Within r2SCANh, anatase-type ZrO2 is found to have a calculated smallest direct band-gap energy Eg,dir of 5.60 eV and a theoretical density of 4.78 g/cm3. Experimentally, ZrO2 (monoclinic, P21/c) has a smallest direct gap of 5.3 eV (electron energy loss spectroscopy). Experimentally, ZrO2 (phase not stated) has a density of 5.89 g/cm³.
MnZr2O5 [Cmcm] was studied in r2SCAN+U, where its ΔEf equals -3.33 eV per atom.
CrWO4 [I41md] was studied in HSE06, where its average volume per atom equals 10.6 Å3/atom.
Ti4C [R-3m] was studied in PET-MAD, harmonic, on a structure that the potential relaxed and DFT didn't, where its lowest Γ-point optical phonon frequency from a machine-learned potential (negative if imaginary) equals 81 cm⁻¹, its maximum phonon frequency at Γ from a machine-learned interatomic potential (no NAC) equals 652 cm⁻¹, its lowest vibrational wavenumber among modes that double the unit cell (machine-learned force field, negative when imaginary) equals 45 cm⁻¹, its imaginary soft-mode frequency from an ML potential (most negative value, 0 if none) equals 0 cm⁻¹, its MLIP maximum phonon frequency equals 702 cm⁻¹ and its mean phonon frequency ⟨ω⟩ (MLIP) equals 299 cm⁻¹.
ScFe4Si2 [Pnnm] was studied in r2SCAN, where its net spin moment equals 0.00 Bohr magnetons per atom.
Cs2Se2O7 [P1] was studied in r2SCAN, where its ΔEf equals -1.20 eV per atom.
Within r2SCAN, Ta2Mn3Cu [P6_3/mmc] is found to have a G-modulus of 96 GPa and a Young's modulus (Y) of 228 GPa.
Within r2SCAN, La2ScN3 [C2/m] is found to have a theoretical density of 6.20 g/cm3, a formation energy with respect to competing phases of 73 meV/atom and a cohesive energy Ec of 6.05 eV per atom.